DFT results

crystal & space group & case & method & remark & result & experimental value \\
\hline
surface step CH3N(C)CHCN(CH2)CH3* + O* → CH3N(C)CHCN(CH)CH3* + OH* on the (0001) face of cobalt & - & - & RPBE//rev-vdW-DF2 & not checked against measurements & ΔrE for separately adsorbed species -0.02 eV & - \\
SiO2(101) (α-cristobalite, 4.9 single silanols/nm²) & - & band of the symmetric Si-H stretch of SiH2 bonded to I and O (one mode per cell) at the reacting site before the step O-SiH2I* + H2O → O-SiH2(OH)* + HI (earlier: SiH2I2 binds at O-H and loses I as HI), in-plane cell area of 1.6 nm² & DFT (PBEsol) & not checked against measurements & per-cell infrared absorption intensity for light polarized normal to the surface 4.7 km/mol & - \\
the reaction Al(CH2CHCH2)(N(CH3)2)* → Al(CH2CHCH2)* + N(CH3)2* on Al/Rh-terminated RhAl(110) & - & - & r2SCAN+rVV10//rev-vdW-DF2 & the same calculation in rev-vdW-DF2 missed its lab check & forward barrier Ea,fwd, referenced to the adsorbed reactant 0.90 eV & - \\
amorphous indium-gallium oxide (1:2 In:Ga) & - & In atom (neighbours O at 2.07, 2.10, 2.11, 2.20 and 2.30 Å; nearest metal Ga at 3.10 Å; 2.27 Å from the defect) at an O vacancy (charge +1; the missing O was bonded to 1 In and 2 Ga; nearest metals Ga at 1.8 Å, Ga at 2.0 Å, In at 2.3 Å, In at 3.3 Å and Ga at 3.5 Å) & HSE06 on r2SCAN geometries & not checked against measurements; a learned potential made the glass; it may ionize in a larger cell; this method's Ga and In couplings were 30 to 70% too small in two measured radicals; the isotropic part lacks core polarization; this form is never the stable one in HSE06 & a_iso(¹¹⁵In) 215 MHz; principal hyperfine parameter Aii of ¹¹⁵In (smallest in magnitude) 208 MHz; intermediate-magnitude principal value of the ¹¹⁵In hyperfine tensor 208 MHz; ¹¹⁵In hyperfine coupling tensor principal component (largest in magnitude) 230 MHz & - \\
vitreous Al2O3 & - & reaction Al-O + HF → Al-F + H-O of one molecule with one Al-O bond, for one representative 1.74 Å Al–O bond, attacked Al coordinated by 4 O, leaving O by 3 Al, at 114° and 116° to the breaking bond & PBE0-D3(BJ) on r2SCAN+rVV10 geometries & the same calculation in r2SCAN+rVV10 missed its lab check on reaction energies; a learned potential made the glass; other bonds change too; the search is unsure in glasses with a metal; the molecule splits at another bond first; the attacked bond doesn't fully break & ΔrE relative to the infinitely separated molecule and glass, negative if exoergic 0.46 eV & - \\
monoclinic IGZO & P2/m, #10 & Y replacing Ga, row-ordered Ga/Zn, charge state 0 & r2SCAN meta-GGA & - & average partial charge from Bader analysis of 3 oxygen atoms 2.1 Å away from the defect center -1.33 e; Bader charge of one O atom 2.2 Å from the defect center -1.35 e; Bader charge of one O atom 2.3 Å from the defect center -1.35 e; Bader charge of one Ga atom 3.2 Å from the defect center 1.93 e; average partial charge from Bader analysis of 2 zinc atoms 3.2 Å away from the defect center 1.33 e; average partial charge from Bader analysis of 4 zinc atoms 3.4 Å away from the defect center 1.32 e & - \\
gaseous pentamethoxotantalum (Ta(OMe)5) & - & O atom (bonded to C and Ta; one of 5 alike), isolated molecule & r2SCAN on r2SCAN+rVV10 geometries & - & ground-state partial charge on O from Bader analysis -1.18 e; net Bader charge of the core-ionized oxygen atom, core-hole charge included -0.68 e; CLS_max − CLS_min for O 1s over like atoms (initial state) 0.36 eV & - \\
La,Gd-codoped t-ZrO2 (P42/nmc) with 6.25% La and 6.25% Gd on the cation sublattice and 3.12% of O sites vacant for charge compensation & - & zero stress, one Zr28La2Gd2O62 special quasirandom structure (SQS) & DFT-LDA & the same calculation in r2SCAN+rVV10 missed its lab check & tr(ε^S)/3 (static, relative) 32.3; lowest principal static dielectric constant at constant strain 25.3; intermediate principal static dielectric constant at constant strain 32.0; largest principal static relative permittivity ε^S 39.7 & - \\
amorphous Si3N4 with surface densities of 4.3 NH2 and 4.3 NH per nm² & - & tetrakis(dimethylamido)hafnium adsorbed on a full inhibitor layer of 2,2,6,6-tetramethyl-3,5-heptanedione (enol) (bound by Hthd + NH2* → C11H19O2* + NH3; 1.7 per nm²), A = 1.16 nm² per cell & transition-state theory on r2SCAN+rVV10 & not checked against measurements; one patch of a glass that a learned potential made; the slab has a lower form; with estimated vibrations & 150 °C rate constant for desorption as the intact molecule, as log10(k/s⁻¹) 12.3 & - \\
reaction TiCpCl3* + SiI3* → TiCpCl2* + SiClI3* on Si-terminated C54-TiSi2(111) & - & - & rev-vdW-DF2 & DFT didn't follow the whole path; further bonds break past the saddle & transition-state Ti–Cl bond length for the bond being broken 3.37 Å; Cl–Si distance in the transition state, forming bond 2.86 Å; imaginary frequency of the transition state (magnitude, rigid slab) 78 1/cm; net adsorbate charge at the transition state from Bader analysis -1.05 e; ZPE correction to the forward barrier -0.02 eV & - \\
Zr5Pt3 & P63/mcm & - & r2SCAN meta-GGA & - & cell parameter a 8.273 Å; unit-cell parameter c 5.373 Å & a = 8.182, c = 5.384 Å (hexagonal Mn5Si3-type, 300 K, powder XRD) \\
pyridine adsorbed on 4H-SiC(0001), with one H on each top Si atom & - & coverage 1.02 per nm², intact & rev-vdW-DF2//r2SCAN+rVV10 & not checked against measurements & ΔE_ads (negative means binding) -0.33 eV & - \\
Al(EtCp)Cl adsorbed on Al-terminated RuAl(100) & - & - & optB88-vdW//rev-vdW-DF2 & the same calculation in rev-vdW-DF2 missed its lab check & formation energy ΔEf with respect to solid aluminum and gaseous CH4, HCl and H2 4.27 eV & - \\
alpha-gallium oxide & R-3c, #167 & Sb replacing Ga, q = +2, without phonon-carrier scattering, orientational average & r2SCAN + T-matrix and Boltzmann transport & this method missed its lab check on dopants that give free carriers; the defect's scattering is probably a little low & threshold defect concentration (10% decrease in lattice thermal conductivity κ_lat, 300 K) 1.6e+20 per cm³ & - \\
gas-phase reaction ZrCp(OEt)3 → ZrCp(OEt)2 + OEt & - & - & ωB97M-V//PBE0-D3(BJ) & not checked against measurements & BDE at 298 K 441.0 kJ mol⁻¹; Gibbs free energy change of the reaction at 298 K and 1 bar 383 kJ mol⁻¹; Gibbs free energy change of the reaction at 500 K and 1 bar 340 kJ mol⁻¹; Gibbs free energy change of the reaction at 700 K and 1 bar 298 kJ mol⁻¹ & - \\
cubic titanium carbide & Fm-3m, #225 & W impurity, rich limits from the elemental reference phases or the onset of spontaneous vacancy formation, neglecting secondary compound phases & r2SCAN meta-GGA & this method missed its lab check; this route is in doubt & Ti-rich equilibrium activation enthalpy of diffusion via V_Ti, with its most stable site as the zero of energy 10.73 eV; equilibrium activation energy for diffusion by the Ti vacancy mechanism, relative to its most stable site (C-rich limit) 9.93 eV & - \\
CH2N adsorbed on the Pt (111) facet & - & - & optB88-vdW//rev-vdW-DF2 & the same calculation in rev-vdW-DF2 missed its lab check & ΔEf (vs. CH4(g), NH3(g), H2(g)) 1.50 eV & - \\
conversion of adsorbed TaI5 and adsorbed SiI3 into adsorbed TaI4 and adsorbed SiI4 on Si-terminated TaSi2(10-12) & - & - & harmonic transition-state theory on rev-vdW-DF2 & this method missed its lab check on barriers; close to its periodic image, so may depend on the cell's size; a lower path, on which other bonds change too, may exist; the barrier may be far too high, as the path may not begin at the reactant's lowest pose; further bonds break past the saddle & base-10 logarithm of the per-site forward rate constant in s⁻¹ at 200 °C and unit coverages 3.5; base-10 logarithm of the per-site forward rate constant in s⁻¹ at 300 °C and unit coverages 5.1; base-10 logarithm of the per-site forward rate constant in s⁻¹ at 400 °C and unit coverages 6.3; lg(k_rev/s⁻¹) at 300 °C, site-normalised, unit coverages 8.3 & - \\
gas-phase reaction TaF3 → TaF2 + F & - & - & a collision-limit estimate on r2SCAN-D4//PBE0-D3(BJ) & not checked against measurements; a ground state's spin is unsure & log10 of the upper-bound first-order rate constant (s⁻¹) in the high-pressure limit at 200 °C -50.8; log10 of the upper-bound first-order rate constant (s⁻¹) in the high-pressure limit at 300 °C -39.0; log10 of the upper-bound first-order rate constant (s⁻¹) in the high-pressure limit at 400 °C -30.7 & - \\
orthorhombic Y2Ni2In & Cmmm, #65 & r²SCAN geometry, c < a < b setting & HSE06 + Boltzmann transport with a constant mean free path & not checked against measurements & three-axis average of the transverse orbital MR at a field-mean free path product of 100 T nm 2.1 %; three-axis average of the transverse orbital MR at a field-mean free path product of 1000 T nm 53 %; orbital magnetoresistance with field parallel to current (average of three axes, B times mean free path = 100 T nm) 0.72 %; orbital magnetoresistance with field parallel to current (average of three axes, B times mean free path = 1000 T nm) 16 % & - \\
tetragonal rutile tin dioxide & - & Cd replacing Sn & DD-RSH-CAM & a further charge may be stable & highest thermodynamically stable charge state 0.00 e; minimum stable charge state -2 e & - \\
W ad-cluster of 2 atoms on Si(110) with full H termination, one H to each top Si atom & - & lowest-energy structure found, surface reactions included & r2SCAN+rVV10 & this method missed its lab check; it reacts with the surface, and a lower structure may well be missing & island binding energy per atom with respect to well-separated adatoms (> 0 if bound) 0.31 eV; ΔE per atom relative to bulk metal 3.23 eV; average binding energy per atom of the supported cluster, free-atom reference (positive = bound) 5.12 eV & - \\
gas-phase dissociation GaMe2(nBu) → GaMe2 + nBu & - & - & B2GP-PLYP-D3(BJ)//ωB97X-D3(BJ) & not checked against measurements & D_0 3.05 eV & - \\
monoclinic ordered In0.125Al0.875N & Cm, #8 & Pb replacing In, ordered alloy & r2SCAN with HSE06 band edges & this method missed its lab check on levels & ZPL (h⁺ capture at q = 0) 3.46 eV; reorganisation energy λ for hole capture by a centre of charge 0 0.86 eV; average phonon energy for hole capture in charge state 0 71 meV; Huang–Rhys factor (lower bound) for hole capture in the 0 charge state 12.1; classical barrier for nonradiative hole capture in charge state 0 1.96 eV; PL band width W(300 K) for hole capture by the 0 state 0.62 eV & - \\
hydroxylated (0001) surface of wurtzite ZnO with 5.6 bridging OH groups per nm² & - & reaction O-H* + Hf(NMe2)4 → O-Hf(NMe2)3* + HNMe2 (Hf(NMe2)4 = tetrakis(dimethylamido)hafnium), 10 Pa gas pressure, 1.08 nm² cell & transition-state theory on HSE06-D3(BJ)//r2SCAN+rVV10 & not checked against measurements; the polar slab has an unscreened field & Arrhenius activation energy for desorption of the gaseous product at 250 °C 0.73 eV; decadic logarithm of the rate constant for release of the gaseous product from the surface in s⁻¹ at 250 °C 11.3 & - \\
amorphous HfO2 with 6.7 OH per nm² & - & reaction O-H* + Ru(EtCp)(NC4H4) → O-Ru(NC4H4)* + EtCpH (Ru(EtCp)(NC4H4) = (ethylcyclopentadienyl)(pyrrolyl)ruthenium), 1.19 nm² cell & optB88-vdW//r2SCAN+rVV10 & r2SCAN+rVV10 missed its lab check on barriers; one patch of a glass that a learned potential made & surface reaction barrier starting from the adsorbed state 2.27 eV; energy of the transition state with respect to the separated reactants 0.30 eV & - \\
Ta(HN(CH3)2)(NH) adsorbed on N-terminated ε-TaN(10-11) & - & - & rev-vdW-DF2 & - & shortest Ta-N distance (adsorbate Ta, surface N) 2.10 Å; shortest bond from adsorbate Ta to surface Ta 2.68 Å; shortest N-Ta distance (adsorbate N, surface Ta) 2.17 Å; maximum Ta-N bond length within the adsorbate 2.26 Å; C–N bond length in the adsorbate 1.48 Å & - \\
amorphous indium gallium zinc oxide with an atomic ratio of In:Ga:Zn = 10:1:1 & - & O atom (bonded to 2 In and 1 Ga at 1.80 to 2.22 Å), pristine structure from quench run 4 & LAK on r2SCAN geometries & such values missed their lab check; a learned potential made the glass; the sign means little, as η is near 1 & NQCC C_Q for ¹⁷O -3.13 MHz & - \\
transfer of one hydrogen atom from adsorbed (CH3)3CNH to the Mo/N-terminated β-Mo2N(001) surface to leave adsorbed (CH3)3CN & - & - & harmonic transition-state theory on optB88-vdW//rev-vdW-DF2 & the same calculation in rev-vdW-DF2 missed its lab check on barriers & log10 k_fwd (s⁻¹) at 200 °C 4.4; log10 k_fwd (s⁻¹) at 300 °C 6.1; log10 k_fwd (s⁻¹) at 400 °C 7.2; lg(k_rev/s⁻¹) at 300 °C, site-normalised, unit coverages 1.2 & - \\
diamond (carbon) & - & substitutional Mg dopant, charge -1, spin 1/2, about C3v symmetry, nucleus: C with 3 C at 1.48 to 1.49 Å and 1 Mg at 1.83 Å, 3.03 Å from the atom with the most spin, mean of 3 alike & PBEsol on HSE06 geometries & not a gapped ground state in this method & ¹³C Fermi contact term a 10.7 MHz; dipolar ¹³C hyperfine coupling constant T (A∥ = a_iso + 2T) 11.1 MHz; site spin magnetisation (Voronoi-cell integration) 0.092 electrons & - \\
the second transition state in the aqueous cleavage of the Si-F bond of Si(OH)2F-F by acid hydrolysis with H3O⁺ & - & 3 further explicit waters, etchant at 1 mol/L, associative path; at this point: 2 H transfers & ωB97M-V/SMD//B3LYP-D4 & - & Si(central)–F(leaving) Wiberg index 0.44; IAO atomic charge at the Si centre 1.98 e; IAO charge on the leaving F -0.59 e & - \\
gaseous GaH2Me⁻ & - & doublet, anion of: dihydrido(methyl)gallium & ωB97X-D3(BJ) & - & Ga–H interatomic distance (central atom to ligand) 1.624 Å; internuclear separation R(Ga–C) 2.038 Å; θ(C–Ga–H) 112 °; angle H-Ga-H 112 ° & - \\